Simulation summary

r2SCAN predicts that KOCN (potassium isocyanate) (Ima2) (remark: without LO-TO splitting) has a highest optical phonon frequency at Γ of 2212 cm⁻¹.

Experimentally, AgCl (Fm-3m) has a highest zone-centre phonon of 105 cm⁻¹ (290 K, far-infrared reflection). r2SCAN gives AgCl (silver(I) chloride) (Pm-3m) (remark: without LO-TO splitting) a highest optical phonon frequency at Γ of 71 cm⁻¹.

r2SCAN predicts that KNO (P-1) (remark: without LO-TO splitting) has a highest optical phonon frequency at Γ of 1367 cm⁻¹.

r2SCAN predicts that Cs2NaSbF6 (Fm-3m) (remark: without LO-TO splitting) has a highest optical phonon frequency at Γ of 443 cm⁻¹.

r2SCAN+rVV10 predicts that Ba4P2O (I4mm) (remark: without LO-TO splitting) has a highest optical phonon frequency at Γ of 274 cm⁻¹.

r2SCAN gives LiBaSb (P63/mmc) (remark: without LO-TO splitting) a highest optical phonon frequency at Γ of 325 cm⁻¹.

r2SCAN gives BaBiCuS3 (P21/m) (remark: without LO-TO splitting) a highest optical phonon frequency at Γ of 283 cm⁻¹.

In experiments on MgF2 (P42/mnm), the highest zone-centre phonon is 515 cm⁻¹ (polarized Raman scattering at room temperature). r2SCAN+rVV10 predicts that MgF2 (magnesium difluoride) (C2/m) (remark: without LO-TO splitting) has a highest optical phonon frequency at Γ of 629 cm⁻¹.

r2SCAN gives MgH2 (magnesium dihydride) (R3) (remark: without LO-TO splitting) a highest optical phonon frequency at Γ of 1496 cm⁻¹.

r2SCAN+rVV10 gives Cs3BiBr6 (cesium hexabromobismuthate(III)) (P42/m) (remark: without LO-TO splitting) a highest optical phonon frequency at Γ of 160 cm⁻¹.

r2SCAN+rVV10 predicts that Rb2AtI6Br (P1) (remark: without LO-TO splitting) has a highest optical phonon frequency at Γ of 171 cm⁻¹.

r2SCAN+rVV10 gives phenakite-type LiAlGeO4 (remark: without LO-TO splitting) a highest optical phonon frequency at Γ of 936 cm⁻¹.

PBEsol predicts that Rb2Na3(CN2)2(N3) (Fmmm) (remark: without LO-TO splitting) has a highest optical phonon frequency at Γ of 2150 cm⁻¹.

Measurements on K2Si4O9 (P-1) find a highest zone-centre phonon of 1154 cm⁻¹ (powder, micro-Raman). r2SCAN predicts that potassium tetrasilicate wadeite (remark: without LO-TO splitting) has a highest optical phonon frequency at Γ of 1206 cm⁻¹.

r2SCAN+rVV10 gives CsNa2PS4 (Pmn21) (remark: without LO-TO splitting) a highest optical phonon frequency at Γ of 559 cm⁻¹.

r2SCAN predicts that Rb5Lu3F14 (P4/mnc) (remark: without LO-TO splitting) has a highest optical phonon frequency at Γ of 547 cm⁻¹.

r2SCAN+D4 predicts that HgNbVO6 (C2/m) (remark: without LO-TO splitting) has a highest optical phonon frequency at Γ of 952 cm⁻¹.

r2SCAN gives RbLiCrO4 (P31c) (remark: without LO-TO splitting) a highest optical phonon frequency at Γ of 992 cm⁻¹.

r2SCAN gives ZnTa2O6 (P42/mnm) (remark: without LO-TO splitting) a highest optical phonon frequency at Γ of 890 cm⁻¹.

r2SCAN gives Na2Pb2O3 (R32) (remark: without LO-TO splitting) a highest optical phonon frequency at Γ of 577 cm⁻¹.

r2SCAN predicts that LiNbO3-type lithium metatantalate (remark: without LO-TO splitting) has a highest optical phonon frequency at Γ of 917 cm⁻¹.

r2SCAN gives Li3Sb(BO3)2 (P21/c) (remark: without LO-TO splitting) a highest optical phonon frequency at Γ of 1295 cm⁻¹.

r2SCAN predicts that Sc(CN2)F (Pmmm) (remark: without LO-TO splitting) has a highest optical phonon frequency at Γ of 2093 cm⁻¹.

r2SCAN+rVV10 gives CsLi2BAs2 (I4/mmm) (remark: without LO-TO splitting) a highest optical phonon frequency at Γ of 998 cm⁻¹.